Simulation summary

- Sr3Ti2SnO9 [P-3m1], uniaxial strain ∥ [11-20]: -3.6%: r2SCAN (remark: without LO-TO splitting) highest zone-center phonon 863 cm-1
- Sc3InN4 [Pmmm]: PBEsol bulk modulus 204 GPa
- TiPt2S2Se4 [P3m1]: LDA density of states within about 0.2 eV of the Fermi level 0.303 states/eV per atom
- VNi2 [Cmcm], on the lattice of NbNi2: r2SCAN density of states within about 0.4 eV of the Fermi level 0.833 states/eV per atom, highest zone-centre vibration of the computed cell 224.8 cm⁻¹
- FeC2N2S2 [C2/m], +1.5% uniaxial deformation along [100], cell otherwise fixed: HISS (remark: not the ground state) largest spin moment on one atom 3.507 μB [experiment: unstrained FeC2N2S2 (C2/m): ordered moment 4.95 μB (for Fe, 10 K, neutron powder diffraction)]
- Ga3NSb2 [I-4m2], at the lattice parameters of In3NSb2: HSE06 (remark: without LO-TO splitting) highest zone-center phonon 320 cm-1
- Sn2Ge3C [P3m1], +1.2% biaxial strain in the (10-10) plane: LDA density of states within about 0.2 eV of the Fermi level 0.126 states/eV per atom
- KRb2VO4 [I-42m], under 2.5 GPa: DD-RSH-CAM calculated smallest direct gap 7.942 eV